DFT results

Crystal	Space group	System	Functional	Remark	Result	lab value
CaCu2InS4	I-42m, tetragonal	-	HSE06	-	lowest optical phonon at the zone centre (negative if imaginary) 76.77 cm⁻¹	-
Cd2Be2SeTe3	P3m1	-	PET-OMat-S (machine-learned potential)	-	shear modulus (Hill average) 17.09 GPa; Young's modulus (Hill average) 45.38 GPa; elastic constant C11 59.28 GPa; elastic constant C12 34.58 GPa; elastic constant C13 27.82 GPa; elastic constant C33 103.2 GPa	-
MgHg3ZnTe5	R3m, rhombohedral	+1.2% strain applied along the [11-20] axis	GGA-PBEsol	without LO-TO splitting	top optical phonon 257 cm⁻¹	-
Ga4AlAs2N3	P1, triclinic	-	PET-OMat-S+D3(BJ) (machine-learned potential)	-	volume 15.0 Å³ per atom	-
Y2Se3	C2/m, monoclinic	-	PET-OMat-S (machine-learned potential)	-	energy of formation -1.91 eV per atom	-
RuIrGa2	P4/mmm, tetragonal	-	HLE17	-	density of states within about 0.4 eV of the Fermi level 0.362 states/eV per atom	-
NbIrCo2	P4/mmm, tetragonal	ε_biax = +1.6% in the (110) plane	PET-OMat-S (machine-learned potential)	-	volume 13.5 Å³ per atom	-
Ti3Ir2In3	P-62m	-	GGA-PBEsol	-	volume 17.3 Å³ per atom	-
TaVW2	Imm2, orthorhombic	-	MS2	-	volume 15.4 Å³ per atom	-
C3Si5	R3m	-	r²SCAN	without LO-TO splitting	top optical phonon 829 cm⁻¹	-
ScAu3Al2	P4/mmm, tetragonal	-	GGA-PBEsol	-	elastic constant C33 181.0 GPa; elastic constant C44 43.87 GPa; Drude plasma energy (mean over directions) 6.261 eV; Drude plasma energy (in the basal plane) 6.694 eV; Drude plasma energy (along c) 5.290 eV; resistivity times mean free path, ρλ (mean over directions) 11.17 10⁻¹⁶ Ω m²	-
Rh5Sn	Cmmm, orthorhombic	-	LDA	-	volume 14.1 Å³ per atom	-
Hf2NbSe2Te4	P3m1, trigonal	+1.5% uniaxial deformation along [11-20], cell otherwise fixed	LDA	-	density of states within about 0.2 eV of the Fermi level 0.403 states/eV per atom; energy relative to the unstrained cell 1.956 meV/atom; uniaxial stress, positive in tension 1.581 GPa	-
Sr2TeBrCl	P3m1, trigonal	-	optB88-vdW	-	volume 33.9 Å³ per atom	-
SrCa2SSe2	Immm, orthorhombic	ε_biax = -3.6% in the (001) plane	vdW-DF3-opt1	without LO-TO splitting	top optical phonon 279 cm⁻¹	-
FeCr2S4	C2/m, monoclinic	ε_biax = -1.6% in the (001) plane	HSE06	-	density of states within about 0.2 eV of the Fermi level 0.189 states/eV per atom; energy relative to the unstrained cell 5.005 meV/atom; mean in-plane stress, positive in tension -3.988 GPa	-
W4Cr	I4/m, tetragonal	-	GGA-PBEsol	-	density of states within about 0.2 eV of the Fermi level 0.550 states/eV per atom; shear modulus (Hill average) 142.3 GPa; Young's modulus (Hill average) 370.5 GPa; elastic constant C11 505.0 GPa; elastic constant C12 227.0 GPa; elastic constant C13 200.7 GPa	-
CaF2	P42/mnm	-	AM05	doubtful: it includes the strain energy of another functional's geometry	energy of formation -3.83 eV per atom	CaF2 (Fm-3m): formation enthalpy = -290.3 kcal/mol
Ir6Zn3ZrAl2	Immm, orthorhombic	-	BLYP	-	energy of formation -0.78 eV per atom	-
NiRhF6	R-3, rhombohedral	-	PET-OMat-S (machine-learned potential)	without LO-TO splitting	top optical phonon 590 cm⁻¹	-
Ti2TaNbC4	Pmmm	-	HSE06	-	energy of formation -0.92 eV per atom	-
YScGe2O7	C2, monoclinic	-2.4% biaxial strain parallel to (001), zero out-of-plane strain	GGA-PBEsol	without LO-TO splitting	top optical phonon 911 cm⁻¹	-
TiRhCuGa	F-43m	+2.4% biaxial strain in the (111) plane, other dimensions held	GGA-PBEsol	without LO-TO splitting	top optical phonon 223 cm⁻¹	-
ZrTiSnS6	P3m1, trigonal	-	LDA	doubtful: it includes the strain energy of another functional's geometry	energy of formation -1.18 eV per atom	-
ZrGe3S2Se6	Pm, monoclinic	-	LDA	-	volume 21.7 Å³ per atom	-
ZrS2	R-3m, rhombohedral	ε_biax = +0.5% in the (0001) plane	HSE06+D3(BJ)	without LO-TO splitting	top optical phonon 368 cm⁻¹	unstrained ZrS2 (1T trigonal, P-3m1): highest zone-centre phonon = 334 cm⁻¹ (300 K, micro-Raman spectroscopy)
Sr2CuZn	R3m, rhombohedral	+2.4% strain applied along the [11-20] axis	HSEsol	-	volume 32.8 Å³ per atom	-
MgPb2S3	Immm, orthorhombic	-	optPBE-vdW	doubtful	hole mass (harmonic mean over directions) 0.286 m_e	-
Fe7Al2	P-3m1, trigonal	P = 3 GPa	r²SCAN	without LO-TO splitting	top optical phonon 363 cm⁻¹	-
InScN2	I-42d, tetragonal	-	HSE06	-	calculated band gap 2.93 eV	-
Ba4PI4Br	C2/m	-0.8% biaxial strain in the (100) plane	vdW-DF2	-	calculated smallest direct gap 1.573 eV	-
ScAgSe2	P-3m1	at 3 GPa	PBE0	-	calculated smallest direct gap 2.509 eV	-